When alpha-Ti3SiC2 is calculated with LDA, the isotropic shear modulus is 155 GPa, the isotropic Young's modulus is 373 GPa, the ν (polycrystalline) is 0.201, the elastic stiffness constant C11 is 404 GPa, the elastic stiffness constant C12 is 101 GPa and the elastic stiffness constant C13 is 118 GPa. Measurements on it find a shear modulus of 139 GPa, a Young's modulus of 339 GPa (polycrystal) and a Poisson's ratio of 0.2 (polycrystal).
We ran r2SCAN+rVV10, Reuss's bound, as under hydrostatic pressure on siderite (FeCO3) and found that its compression modulus is 125 GPa. Experiment gives it a bulk modulus of 117 GPa (calcite structure, powder, 300 K, high-pressure XRD).
When rock-salt CoO is calculated with r2SCAN, the V/N is 9 Å³/atom. When it is measured, the volume is 9.71 Å³/atom (diffraction).
We ran OFR2 on Ni2VGa in Fm-3m and found that its length of lattice vector a is 5.725 Å. Experimentally, it has a = 5.806 Å (diffraction).
When wolframite-type MgMoO4 in P2/c is calculated with r2SCANh, the length of lattice vector a is 4.679 Å, the b-axis lattice constant is 5.682 Å, the unit-cell edge length c is 4.869 Å and the crystallographic angle β is 89.98 °.
When C15 ZrCr2 in Fd-3m, cubic is calculated with HSE06, the E_form is 0.1 eV atom⁻¹.
We ran rev-vdW-DF2 on cubic CaZrO3 in Pm-3m, cubic and found that its E_form is -3.3 eV atom⁻¹. When CaZrO3 (Pnma) is measured, the formation enthalpy is -1766.9 kJ/mol (298 K).
When CuMnO2 in C2/m (on the r2SCAN+U structure) is calculated with r2SCAN with its own U and V, the spin magnetic moment μS on the manganese atom is 3.55 μB. When it is measured, the ordered moment is 3.03 μB (for Mn, roughly, at 4 K, by neutron diffraction, on a powder).
When chalcopyrite AgGaS2 in I-42d, tetragonal is calculated with r2SCAN0, the highest zone-center phonon frequency with LO-TO splitting is 408 1/cm.
We ran BEEF-vdW on beta-KBH4 and found that its computed smallest direct gap is 6.39 eV.
We ran r2SCAN0 on scheelite-type NaIO4 in I41/a (remark: of the electrons alone, at long wavelengths) and found that its refractive index is 1.65 and its birefringence δ is 0.0341. Measurements on NaIO4 (I41/a) find a refractive index of 1.743 (powder, at 589 nm, along c, grain immersion in white light).
We ran optB86b-vdW on NaAlGe in P4/nmm, tetragonal and found that its V/N is 21 Å³/atom. When it is measured, the volume is 21.46 Å³/atom (diffraction).